## RuPdAs (F-43m)
GGA-PBEsol results
volume: 15.5 Å^3/atom

## plattnerite (PbO2), uniaxially strained by +0.75% along [100]
r2SCAN meta-GGA results
volume: 14.1 Å^3/atom
experiment: unstrained PbO2 (P42/mnm): volume 13.88 Å³/atom (diffraction)

## YGa2AlN4 (I-4)
GGA-PBEsol results
volume: 12.5 Å^3/atom

## AgTlGeF6 (P312)
HSE06 hybrid DFT results
volume: 19.0 Å^3/atom

## K3PS3 (R3m)
MS0 results
volume: 28.1 Å^3/atom

## Ta8In (I4/mmm)
HSE06 hybrid DFT results
volume: 18.5 Å^3/atom

## BaRhAsO6 (P312)
SOGGA results
volume: 14.1 Å^3/atom

## Ru2Ga3 (I4/mmm)
GGA-PBEsol results
volume: 13.7 Å^3/atom